Simulation summary

Q: What does PBEsol give for beta-ZrSi (Cmcm) (+2.4% uniaxial strain along [010])?
A: The V/N is 17.5 Å³/atom.
In the lab, unstrained ZrSi (Cmcm) shows a volume of 17.49 Å³/atom (diffraction).

Q: What does PBEsol give for tetragonal Ti4Fe (I4/m) (+1.6% biaxial strain in (001), no Poisson relaxation) (remark: without LO-TO splitting)?
A: The top zone-centre optical mode is 267 cm⁻¹.